Computed values

We ran PBE0@PBE on HgF2 in Fm-3m (at 6 GPa) and found that its theoretical smallest direct gap is 3.732 eV.
When Ca₂AsBr in No. 166 is calculated with HSE06@PBE, the theoretical smallest direct gap is 2.259 eV.
When B3 beryllium selenide (20 GPa) is calculated with r2SCAN meta-GGA, the theoretical smallest direct gap is 5.478 eV. In experiments on BeSe (zincblende, F-43m) at ambient pressure, the smallest direct gap is 5.5 eV (direct gap at zone centre).
When zinc-blende cadmium sulfide in No. 216 (under biaxial strain of -3.6% in the (001) plane, other dimensions fixed) is calculated with HSE06@PBE, the theoretical smallest direct gap is 2.160 eV. Experimentally, unstrained CdS (sphalerite, F-43m) has a band gap of 2.42 eV (298 K).
When half-Heusler TiNiGe (3 GPa) is calculated with GW (G0W0 from PBE), the theoretical smallest direct gap is 2.074 eV.
When wurtzite zinc oxide (8 GPa) is calculated with DFT (PBE), the theoretical smallest direct gap is 0.895 eV. As measured, ZnO (wurtzite, P63mc) at ambient pressure has a band gap of 3.2 eV.
When TiSiC₂ in No. 115 is calculated with GW (G0W0 from PBE) (remark: doubtful: the step to a band edge, which was taken from another method's bands, may not hold here), the theoretical smallest direct gap is 1.102 eV.
We ran GW (G0W0 from PBE) on YPtSb in F-43m (at 2 GPa) and found that its theoretical smallest direct gap is 0.901 eV. Measurements on YPtSb (F-43m) at ambient pressure find a band gap of 0.16 eV (high-temperature resistivity).
We ran PW91 on antifluorite potassium telluride (+2% [001] uniaxial strain) and found that its theoretical smallest direct gap is 2.209 eV.
When ordered Cd₀.₅Zn₀.₅S₀.₅Se₀.₅ in No. 156 (fixed HgZnSSe cell) is calculated with r2SCAN meta-GGA, the theoretical smallest direct gap is 1.115 eV. When Cd0.5Zn0.5S0.5Se0.5 (wurtzite, P63mc) is measured, the band gap is 2.43 eV (film, 300 K, optical transmission).
When GeSi3 in Fmm2 (+1% uniaxial strain along [100]) is calculated with HSE06 hybrid DFT, the theoretical smallest direct gap is 0.749 eV.
We ran HSE06@PBE on RbYS₂ in No. 166 (biaxially strained by -3% in the (0001) plane) and found that its theoretical smallest direct gap is 3.786 eV.
When BN (boron nitride) in No. 216 (uniaxially strained by +2.4% along [110], zero transverse strain) is calculated with GW (G0W0 from PBE), the theoretical smallest direct gap is 10.57 eV. In experiments on BN (hexagonal (h-BN), P63/mmc), the smallest direct gap is 6.45 eV (film, doped, 300 K, photocurrent excitation spectroscopy).
We ran HSE03 on cubic ruthenium diselenide and found that its theoretical smallest direct gap is 1.033 eV.
We ran PBE+D3 on zinc-blende aluminum arsenide in No. 216 (biaxially strained by +1.6% in the (111) plane) and found that its theoretical smallest direct gap is 1.552 eV. When unstrained AlAs (F-43m) is measured, the smallest direct gap is 3.13 eV.
When wurtzite gallium nitride (biaxially strained by -2.25% in the (0001) plane) is calculated with PBEsol+D3, the theoretical smallest direct gap is 1.840 eV. Measurements on unstrained GaN (wurtzite, P63mc) find a band gap of 3.4 eV (at Γ).